monoclinic Li₄GeO₄ in No. 8 was studied in a learned potential, on a structure that the potential relaxed and DFT didn't, where its volume of the MLFF-optimized structure without DFT optimization equals 12.22 Å^3/atom, its ΔE_f with both energy and relaxation from an ML potential instead of DFT equals -2.199 eV/atom and its ML-potential decomposition energy (negative if stable, structure relaxed by the potential and not by DFT) equals 84 meV atom⁻¹. As measured, Li4GeO4 (Cmcm) has a volume of 9.60 Å³/atom (diffraction).
Within r2SCAN meta-GGA, tetragonal Fe₂RhPt in No. 139 is found to have a heat of formation of -0.23 eV/atom.
Within r2SCAN+U, LaAc3Fe4O12 in Pmc21 is found to have a total magnetic moment per atom of 0.00 μ_B/atom.
Within r2SCAN+U, cubic Na₂CoF₄ in No. 227 is found to have a heat of formation of -2.67 eV/atom.